Computed values

| Compound | Space group | Case | Theory | Result | experiment |
|---|---|---|---|---|---|
| tetragonal GeO2 | - | uniaxial strain ε = +1.6% along [100] | GLLB-SC | calculated energy gap 2.95 eV | unstrained GeO2 (rutile, P42/mnm): band gap 4.68 eV (10 K, optical absorption) |
| VNb4C2N3 | #8 | biaxially strained by -1% in the (001) plane | PBEsol | average volume per atom 10.2 Å3/atom | - |